Computed values

We ran LDA on beta-GaS in P63/mmc and found that its calculated smallest direct gap is 1.572 eV. When it is measured, the smallest direct gap is 2.92 eV (modulated reflectance at room temperature).
We ran LDA on ordered AlP0.5Sb0.5 in #160 (under biaxial strain of -2.4% in the (11-20) plane) (remark: without LO-TO splitting) and found that its highest zone-center phonon is 444 cm-1.
We ran r2SCAN on Ti8CN3 in #21 and found that its calculated band gap is 0.00 eV.
We ran PBEsol on CaCd2ZnO4 in #156 and found that its electron effective mass is 0.19 m_e.
We ran r2SCAN on Ge2Ga2Te5 in Cm (remark: doubtful: it includes the strain energy of another functional's geometry) and found that its formation energy is -0.10 eV/atom.
We ran PBE on Tb5Mn15B4 in #123 and found that its lattice constant a is 4.134 Å and its lattice constant c is 20.43 Å.
We ran r2SCAN on VFeN2 in #115 (-1% uniaxial deformation along [100]) and found that its magnetic moment is 0.76 μB/atom.
When an isolated sheet of stannous telluride (uniaxial strain of -0.75% in the sheet plane, transverse to the shortest primitive vector) is calculated with PBE (remark: doubtful: the k-points may have missed a band edge, or a crossing of bands), the calculated band gap is 0.64 eV.
We ran revPBE+D3(BJ) on an isolated sheet of KSbSeTe and found that its electron affinity is 3.90 eV.
We ran PET-OMat-S+D3(BJ) (machine-learned potential) on In2GaSb3 in #156 and found that its elastic constant C44 is 17.62 GPa, its Poisson's ratio (Hill average) is 0.308, its Vickers hardness (empirical estimate) is 2.938 GPa, its longitudinal speed of sound in a polycrystal is 3.545 km/s, its transverse speed of sound in a polycrystal is 1.868 km/s and its elastic Debye temperature is 193.9 K.
When γ-lithium beryllium silicate is calculated with PBE0@PBE, the calculated band gap is 8.35 eV.
We ran PBEsol on Ga4PAs2Sb in I-42m and found that its lattice constant a is 5.724 Å, its lattice constant c is 11.39 Å, its density is 5.174 g/cm³ and its mean distance to the nearest neighbour is 2.422 Å.
When LiAg3Ir2O6 in #12 (-3% uniaxial deformation along [010]) is calculated with PBE, the longest distance from Ag to its first shell of neighbours is 2.137 Å and the mean transverse strain is 0.840 %.
When RhCo in #166 is calculated with PBE, the density of states within about 0.4 eV of the Fermi level is 1.407 states/eV per atom and the largest spin moment on one atom is 1.853 μB.
When Cd4SSeTe2 in #6 is calculated with PBEsol, the formation energy is -0.45 eV/atom.
We ran PET-MAD-S 1.6 (machine-learned potential) on CaPb3Se2S2 in P4/mmm (remark: without LO-TO splitting) and found that its highest zone-center phonon is 165 cm-1.
When TiSiO4 in Cmmm (+1.5% biaxial strain in the (001) plane) is calculated with PET-MAD-S 1.6+D3(BJ) (machine-learned potential), the volume is 9.2 Å³/atom.
We ran PET-MAD-S 1.6 (machine-learned potential) on Mg2PI in #156 and found that its elastic constant C44 is 8.72 GPa and its Poisson's ratio (Hill average) is 0.306.
We ran PBE on NiCu2Al in #166 and found that its resistivity times mean free path, ρλ (in the basal plane) is 7.165 10⁻¹⁶ Ω m² and its resistivity times mean free path, ρλ (along c) is 12.65 10⁻¹⁶ Ω m².
When PbSi5C3Ge3 in #156 is calculated with GFN1-xTB (tight binding), the density of states within about 0.4 eV of the Fermi level is 0.076 states/eV per atom.
When 2H beta-gallium monoselenide (under biaxial strain of +0.8% in the (0001) plane) is calculated with vdW-DF-cx, the energy relative to the unstrained cell is 1.220 meV/atom and the mean in-plane stress, positive in tension is 0.949 GPa.
We ran PBEsol on alpha-cristobalite germanium(IV) oxide in #92 (+2.4% biaxial strain parallel to (001), zero out-of-plane strain) and found that its lowest optical phonon at the zone centre (negative if imaginary) is 64.93 cm⁻¹.
When an isolated sheet of YCI (uniaxial ε = +2% along the shortest lattice translation) is calculated with MACE-MPA-0 (machine-learned potential), the energy relative to the unstrained cell is 2.607 meV/atom and the uniaxial stress, positive in tension is 1.713 N/m.
When an isolated sheet of germanium(II) selenide is calculated with HSE03, the calculated smallest direct gap is 1.188 eV.
When an isolated sheet of aurous chloride (under an in-plane biaxial strain of +1%) is calculated with WC, the electron effective mass is 3.03 m_e.
When WMoS3Te in #44 is calculated with MACE-MPA-0+D3(BJ) (machine-learned potential) (remark: without LO-TO splitting), the highest zone-center phonon is 464 cm-1.
We ran PBEsol on PbGeSi4N8 in #82 and found that its calculated smallest direct gap is 2.041 eV.
When PbSi3C3Sn in #156 is calculated with PET-OMat-S (machine-learned potential) (remark: doubtful: it includes the strain energy of another functional's geometry), the formation energy is 0.01 eV/atom.
When VMoN2 in #194 (under biaxial strain of -1.6% in the (0001) plane) is calculated with PBE, the density of states within about 0.2 eV of the Fermi level is 0.286 states/eV per atom, the energy relative to the unstrained cell is 11.33 meV/atom and the mean in-plane stress, positive in tension is -12.43 GPa.
We ran PET-OMAD-S (machine-learned potential) on KYAg10 in P6/mmm (remark: without LO-TO splitting) and found that its highest zone-center phonon is 231 cm-1.
We ran PBE on Ta7Nb in Im-3m (remark: without LO-TO splitting) and found that its highest zone-center phonon is 182 cm-1.
When TiMoC in #156 is calculated with optB88-vdW, the density of states within about 0.2 eV of the Fermi level is 0.629 states/eV per atom and the mean Fermi velocity is 2.060 10⁵ m/s.